Computed values

When Li3AlH6 in R-3 (temperature: 300) is calculated with HSE, the κ_L along c at 300 K (HSE06, phonon BTE) is 6.20 W/(m·K). We ran r²SCAN on Ga1 Pd4 Sn1 in No. 31 and found that its mass per unit volume is 10.79 g cm⁻³, its energy relative to competing phases is -1 meV atom⁻¹, its E_coh is 4.34 eV/atom and its DOS at the Fermi level is 0.22 per eV per atom. We ran r2SCAN+U on F6 Ni1 V1 in No. 148 and found that its E_form is -2.75 eV/atom. When Si2 Te1 in No. 63 is calculated with HSE06 with spin-orbit coupling, the energy gap E_g from HSE06 with spin-orbit interaction is 0.00 eV and the HSE06 topological band gap is 0.00 eV. We ran r2SCAN with independent particles and r2SCANh's gap on Mo1 O6 Sc2 in No. 150 (gap: own, wavelength: 589, thickness: 500) and found that its polarization anisotropy of the absorption onset is 0.04 eV, its linear absorption coefficient at a wavelength of 589 nm is 0.00 per μm, its theoretical maximum solar cell efficiency for a film 500 nm thick is 0.6 %, its ε_∞ (IPA) is 5.40 and its V-number is 14.4. We ran r2SCAN, from the Fermi surface on Mg1 N2 Ta1 in No. 166 and found that its mean plasma energy ħω_p is 5.66 eV. When Sb3 Se2 Te1 in No. 164 is calculated with Meep, on r2SCAN+D4, the wire-grid polarizer extinction ratio at 193 nm is 6.9 dB and the transmission of the wire grid at 193 nm is 21 %. When P2 Ru2 Th1 in No. 62 is calculated with r²SCAN, the modulus of rigidity is 117 GPa and the elastic modulus is 293 GPa. When Ba6 O8 Zr1 in No. 225 is calculated with HSE, the calculated direct gap E_g^dir is 4.00 eV and the calculated band gap with SOC is 3.92 eV. When chalcopyrite cadmium germanium diarsenide is calculated with HSE06+D3, the calculated band-gap energy is 0.70 eV. Measurements on it find a band gap of 0.57 eV. When Co1 Ge2 Lu2 in No. 12 is calculated with PBEsol, Reuss's bound at 300 K, the bulk modulus in the Reuss approximation at 300 K calculated with the PBEsol functional is 105.7 GPa. When chalcopyrite silver aluminum ditelluride is calculated with r²SCAN, the maximum directional lattice thermal conductivity at 300 K from the Boltzmann transport equation with r2SCAN is 1.68 W/(m·K). When delafossite copper scandium oxide in No. 166 is calculated with r²SCAN, the κ_lat along the highest-conductivity axis (T = 300 K, r²SCAN) is 28.85 W/(m·K). We ran r2SCAN, with independent particles on As2 Ba1 Cu3 in No. 12 and found that its k (film, λ = 365 nm) is 1.87 and its film refractive index at 365 nm is 2.66. We ran r2SCAN with independent particles and HSE06's gap, at 589 nm on NaGaTeO5 in C2/c (gap: HSE06, wavelength: 589, thickness: 500) and found that its refractive index n at 589 nm (below the direct band gap) is 1.807 and its birefringence at 589 nm (if below the direct band gap) is 0.013. We ran r²SCAN on Pt2 Te3 in No. 166 and found that its square root of the Fermi-surface average of v_F² is 6.95 10⁵ m/s, its a-axis plasma frequency is 4.17 eV, its b-axis plasma energy ħω_p is 4.17 eV, its ω_p,c is 2.45 eV and its average in-plane plasma frequency (r2SCAN) is 4.17 eV. When Ir1 Sb1 Sm1 in No. 62 is calculated with r2SCAN, from the optical spectrum, the intraband plasma energy ħω_p is 3.51 eV. We ran r2SCAN+rVV10 on ordered Bi₂Te₁.₅S₁.₅ in No. 160 and found that its Λ_50 at 300 K (phonon BTE, r2SCAN) is 41.6 nm, its isotope-pure κ_ph at T = 300 K, averaged over directions (BTE, r2SCAN) is 1.61 W/(m·K) and its four-phonon contribution to the total scattering rate of heat-carrying phonons at 300 K (BTE, r2SCAN) is 10.0 %. We ran phonons alone in r2SCAN, at 300 K on Ca1 Ga1 Ge1 in No. 194 and found that its r2SCAN electron mean free path at 300 K is 6.2 nm. When SrCu4P3 in P4/mmm is calculated with r²SCAN, the V/N is 15.3 Å3/atom. When zinc-blende InSb in F-43m is calculated with HSE, the V/N is 35.1 Å3/atom. In the lab, it shows a volume of 33.85 Å³/atom (diffraction). We ran GGA-PBEsol on Cu1 Pd1 S3 Sb1 in No. 19 (temperature: 300) and found that its κ_L along the c axis at 300 K from the phonon BTE with PBEsol is 2.19 W/(m·K). We ran AMSET without the carriers' screening of phonons (r2SCAN's bands fitted to HSE06's, with spin-orbit coupling) on La1 Rh1 Se3 in No. 62 and found that its polar optical phonon (POP) fraction of intrinsic electron scattering at 600 K is 97 %, its best-to-worst-axis S²σ ratio at 600 K from AMSET, at the electron concentration that maximizes the best-axis S²σ is 2.2, its n-type PF_max at 600 K (AMSET, best axis) is 43.7 μW/(cm K²), its σ (AMSET, n_e = 10¹⁹ cm⁻³, T = 600 K) is 29 S/cm and its AMSET carrier mobility at an n-type doping level of 10¹⁹ cm⁻³ and T = 600 K is 18 cm²/(V s). We ran Boltzmann equation in r2SCAN+rVV10 on Cd1 Hg1 Mg2 Se4 in No. 121 and found that its ratio of coherence conductivity κ_c to total lattice thermal conductivity κ_L at 300 K (BTE with the r2SCAN functional) is 5.84 %, its anisotropy factor κ_lat(max)/κ_lat(min) at T = 300 K from the BTE with the r2SCAN meta-GGA is 1.79, its smallest principal value of the lattice thermal conductivity tensor at 300 K from the Boltzmann transport equation with r²SCAN is 1.24 W/(m·K), its mean relative phonon linewidth at 300 K (BTE, r2SCAN) is 2.60 %, its orientation-averaged phonon thermal conductivity at 300 K from r²SCAN Boltzmann transport calculations is 1.89 W/(m·K) and its mean phonon thermal conductivity κ_ph at 300 K and 50 nm grain size calculated using r2SCAN with van der Waals corrections is 1.1 W/(m·K). We ran r2SCANh on Ca2 P1 Sb3 Si2 in No. 5 (remark: without LO-TO splitting) and found that its top zone-centre optical mode is 470 cm⁻¹. When B2 Mo1 Nb2 in No. 127 is calculated with phonons alone in r2SCAN, at 300 K, the r2SCAN electron mean free path at 300 K, including any spin-orbit correction is 11.8 nm and the phonon contribution to the electrical resistivity at 300 K at the r2SCAN level, with any spin-orbit coupling (SOC) correction included is 19.51 μΩ-cm. When aluminium monoselenide in No. 160 is calculated with r2SCAN+rVV10, the κ_L,c(300 K) from DFT (r2SCAN) + phonon BTE is 1.92 W/(m·K), the Λ_50 at 300 K (phonon BTE, r2SCAN) is 96.7 nm, the isotope-pure κ_ph at T = 300 K, averaged over directions (BTE, r2SCAN) is 27.27 W/(m·K) and the four-phonon contribution to the total scattering rate of heat-carrying phonons at 300 K (BTE, r2SCAN) is 10.2 %. We ran r²SCAN on La3Co2Sn7 in Cmmm and found that its mass per unit volume is 7.64 g cm⁻³, its energy relative to competing phases is 4 meV atom⁻¹, its E_coh is 4.22 eV/atom and its DOS at the Fermi level is 0.60 per eV per atom. When La2S3 in Pnma is calculated with strained cells' levels (r2SCAN, without spin-orbit coupling), the hole deformation potential Ξ_h is 1.4 eV. We ran the bands' velocities (r2SCAN, with PBEsol's spin-orbit correction) on Os1 Ta3 W2 in No. 164 (spin-orbit: if heavy) and found that its plasma frequency (r2SCAN, with any SOC correction) is 5.10 eV. We ran r²SCAN on the (101) face of stannite-type CuZn₂InS₄ and found that its surface energy γ is 0.60 J m⁻². When Te4 Y3 in No. 55 is calculated with r²SCAN (remark: the magnetic order is undecided), the net spin moment is 0.00 μB/atom.